Task: estimate the r2SCAN result for the neutral nitrogen vacancy (site 1 of 2) in YTaN2O in No. 26 (supercell of 40 atoms).
Answer: computed widest gap near the Fermi level 1.382 eV and computed gap between filled and empty levels 0.000 eV
Experiment gives undoped YTaN2O (alloy, Pnma) a band gap of 2.1 eV (diffuse reflectance).

Q: What does r2SCAN+rVV10 give for Ag12AlGa5 in No. 189?
A: The computed band gap is 0.00 eV.

Task: estimate the PBEsol result for TlSe-type KInS2 in I4/mcm (remark: without LO-TO splitting).
Answer: highest zone-center phonon 334 cm-1

Task: estimate the r2SCAN+rVV10 result for Ba5InSi2 in No. 140.
Answer: density of states within about 0.4 eV of the Fermi level 0.807 states/eV per atom

Q: What does HSE06 give for the neutral nickel vacancy (site 2 of 3) in Ni3Au3InSn5 in No. 156 (supercell of 36 atoms)?
A: The density of states within about 0.4 eV of the Fermi level is 0.354 states/eV per atom.

Task: estimate the HSE06 result for neutral antisite aluminum on the lanthanum sublattice in La6Al2O in No. 225 (supercell of 36 atoms).
Answer: density of states within about 0.4 eV of the Fermi level 0.704 states/eV per atom

Q: What does TM give for Ga2AlN2P in P3m1?
A: The density of states within about 0.4 eV of the Fermi level is 0.100 states/eV per atom.

Task: estimate the PBEsol result for the neutral sulfur vacancy (site 2 of 2) in SnSTe in No. 160 (supercell of 24 atoms).
Answer: density of states within about 0.4 eV of the Fermi level 0.361 states/eV per atom